Computed values

Formula & Space group & Case & experiment & Method & Mean atomic volume [Å³/atom] \\
\hline
BaN2 & C2/c & -3.6% uniaxial strain along [100] & unstrained BaN2 (C2/c): volume 18.37 Å³/atom (295 K, diffraction) & GGA-PBEsol & 17.6 \\